Calculated properties

compound & space group & system & functional & remark & result & measured \\
\hline
BFeNi₂W₃ & Fd3̄m & - & PBE & - & cell volume per atom 12.5 Å³/atom & - \\
TaNbCN & Pmm2 & on the lattice of TaWCN & PBE & - & mean nearest-neighbor separation 2.221 Å; mean Nb-site bond distance (CN = 6) 2.225 Å & - \\
MgZnO2 & P3m1 & +3.6% uniaxial strain along [0001], other dimensions held & HSE06@PBE & - & theoretical lowest direct bandgap 3.289 eV & MgZnO2 (alloy, P63mc): band gap 4.5 eV (film) \\
AgCoNbRh & Pmmm & - & r2SCAN & - & DOS near E_F (about ±0.2 eV) 0.234 states/eV per atom; Fermi velocity averaged over the Fermi surface 3.984 10⁵ m/s & - \\
CoHf₂NiSi₂ & R3m & +0.5% [0001] uniaxial strain & LDA & - & magnetization M 0.00 μB per atom & - \\
ordered Sc₀.₅Al₀.₅N & P4/mmm & -2.4% biaxial strain parallel to (100) & GW (G0W0@LDA) & - & theoretical VBM–CBM gap 1.43 eV & - \\
zinc-blende aluminium antimonide & - & biaxially strained by +4.5% in the (111) plane, cell otherwise fixed & r2SCAN & - & E(ε) − E(0) 45.07 meV per atom; average in-plane stress (tensile positive) 5.112 GPa & - \\
caesium peroxide (CsO) & Immm & at the lattice parameters of RbO & optB86b-vdW & - & theoretical VBM–CBM gap 1.86 eV & - \\
Ge₂Si & P3m1 & +4.5% biaxial strain parallel to (0001) & GFN1-xTB (tight binding) & - & cell volume per atom 25.1 Å³/atom & - \\
Ni2PAs & P-6m2 & +1% biaxial strain in the (0001) plane & PBEsol & - & lattice parameter a 3.532 Å; c lattice constant 4.869 Å; theoretical density 7.050 g/cm3; mean nearest-neighbor separation 2.365 Å; shortest bond length from Ni to its first coordination sphere 2.355 Å; maximum first-shell Ni–neighbour separation r_max 2.511 Å & - \\
1T-titanium(IV) selenide & - & -2.4% biaxial strain parallel to (0001) & r2SCAN+rVV10 & - & DOS near E_F (about ±0.2 eV) 0.234 states/eV per atom; Fermi velocity averaged over the Fermi surface 4.133 10⁵ m/s; E(ε) − E(0) 12.95 meV per atom; average in-plane stress (tensile positive) -3.684 GPa & - \\
ordered Sn₀.₅Ge₀.₅S & - & ultrathin sheet & LDA & - & valence band maximum below the vacuum level 5.11 eV & - \\
KS₂Y & R3̄m & - & r2SCAN & - & total (electronic + ionic) dielectric constant 10.9 & - \\
AuHg & P6₃/mmc & - & r2SCAN & - & cell volume per atom 23.1 Å³/atom & - \\
elemental silver (Ag) & R3̄m & +1.5% [11̄00] uniaxial strain & EAM (force field) & - & cell volume per atom 17.2 Å³/atom & unstrained Ag (Fm-3m): volume 17.06 Å³/atom (diffraction) \\
ordered W₀.₅Mo₀.₅N & Imm2 & +1.2% biaxial strain parallel to (001) & PBE & - & cell volume per atom 10.4 Å³/atom & - \\
PbHgTe2 & R-3m & - & MACE-MPA-0 (machine-learned potential) & - & elastic stiffness c11 43.92 GPa; elastic stiffness c12 44.63 GPa; elastic stiffness c13 32.19 GPa; elastic stiffness c33 55.76 GPa; elastic stiffness c44 -4.98 GPa & - \\
YAl2GaN4 & Cmmm & - & PBE & - & cell volume per atom 10.5 Å³/atom & - \\
Pb2ScTaO6 & P4/mmm & - & PBEsol & doubtful & m_e* 0.43 m_e & - \\
Sn3As4 & Fd-3m & - & PBE & - & theoretical density 5.541 g/cm3; mean nearest-neighbor separation 2.745 Å; lattice parameter a 11.63 Å; minimum Sn–neighbor distance d_min 2.726 Å & - \\
fcc palladium & - & +0.5% [111] uniaxial strain & RPBE & - & DOS near E_F (about ±0.2 eV) 2.307 states/eV per atom; Fermi velocity averaged over the Fermi surface 2.586 10⁵ m/s; E(ε) − E(0) 0.214 meV per atom; uniaxial stress (tension positive) 0.830 GPa & - \\
Cr₃Se₄ & C2/m & treated as non-magnetic & PBEsol & - & DOS near E_F (about ±0.4 eV) 0.925 states/eV per atom; ΔE vs. ferromagnetic start 158.6 meV per Cr atom & - \\
ordered CuIn₀.₅Al₀.₅S₂ & P3̄m1 & - & PBEsol & without LO-TO splitting & maximum zone-center phonon frequency (no LO-TO splitting) 457 cm⁻¹ & - \\
Al₄C₅HfZr & R3m & biaxially strained by +2.4% in the (0001) plane, cell otherwise fixed & PBEsol & - & DOS near E_F (about ±0.4 eV) 0.158 states/eV per atom; E(ε) − E(0) 20.52 meV per atom; average in-plane stress (tensile positive) 11.06 GPa & - \\